DFT results

Compound; Space group; Case; Method; Remark; Result; measured
CdMgO4Pb2; I4mm; -; rVV10; -; calculated direct band gap 0.242 eV; -
PtSeTe; P3m1; at 0.5 GPa; PBE+D3(BJ); -; wavenumber of the lowest-lying optical phonon at the Brillouin zone centre (negative if imaginary) 123.6 1/cm; -
GaMn3N; P4/mmm; (001) biaxial strain, ε = -3%; DFT (PBEsol); not the ground state; (001) out-of-plane strain 1.460 %; -
CrN2Zr; P4/mmm; -; DFT (r2SCAN); -; total magnetic moment per atom 0.8 μB per atom; -
NbO8Ti2W; Pm; (001) biaxial strain, ε = -1.5%; PET-OMat-S (machine-learned potential); -; volume per atom 11 Å^3/atom; -
CoFe2Ni3Pt2; Pmm2; -; DFT (PBE); doubtful: it includes the strain energy of another functional's geometry; heat of formation -0.1 eV per atom; -
Co3NiSi4; R3; (0001) biaxial strain, ε = +3%; DFT (PBE); -; "lattice parameter a 6.465 angstrom; length of lattice vector c 7.570 angstrom; theoretical density 6.323 g cm⁻³; average nearest-neighbor distance ⟨d_NN⟩ 2.346 angstrom; shortest Ni–X distance (X in the first shell) 2.323 angstrom; first-shell Ni bond distance (max.) 2.767 angstrom"; -
Li3N; P6/mmm; -1% biaxial strain in the (0001) plane; hybrid DFT (HSE06); -; calculated band gap E_g 2.0 eV; unstrained Li3N (P6/mmm): band gap 2.2 eV (300 K)
O3PbZr; Amm2; -; DFT (PBEsol); -; "lattice parameter a 4.115 angstrom; unit-cell parameter b 5.861 angstrom; length of lattice vector c 5.997 angstrom; theoretical density 7.955 g cm⁻³; average nearest-neighbor distance ⟨d_NN⟩ 2.093 angstrom; minimum nearest-neighbour distance for Pb 2.347 angstrom"; "a = 4.134, b = 5.89, c = 5.897 Å (diffraction, on the paper's own axes); O3PbZr (Pbam): density 8.3 g/cm³"
CoF11NaZr2; C2/m; -; PBE+U; -; highest spin magnetic moment among all atomic sites 2.820 Bohr magnetons; -
S4SeZn5; I-4m2; (001) biaxial strain, ε = +2.4%; HSEsol; -; calculated direct band gap 2.819 eV; -
trigonal Te; -; (0001) biaxial strain, ε = +0.75%; PBE+D3(BJ); without LO-TO splitting; highest phonon wavenumber at q = 0 (without LO–TO splitting) 128 1/cm; unstrained Te (trigonal, P3121): highest zone-centre phonon 140 cm⁻¹ (300 K, Raman scattering)
Al2AsP; P3m1; -2.4% strain along the [0001] axis, no transverse cell relaxation; DFT (PBEsol); -; "E(ε) − E(0) 6.426 meV atom⁻¹; uniaxial normal stress (compression negative) -3.942 GPa"; -
MgMnOSe; Pm; (010) biaxial strain, ε = -1%; DFT (PBE); -; volume per atom 15 Å^3/atom; -
AlAs3GaIn; P3m1; -; hybrid DFT (HSE06); -; calculated direct band gap 0.776 eV; -
BiFeO8Ta2; Cm; -; PET-OMat-S (machine-learned potential); -; "Voigt–Reuss–Hill shear modulus 64.20 GPa; E_Hill 170.5 GPa"; -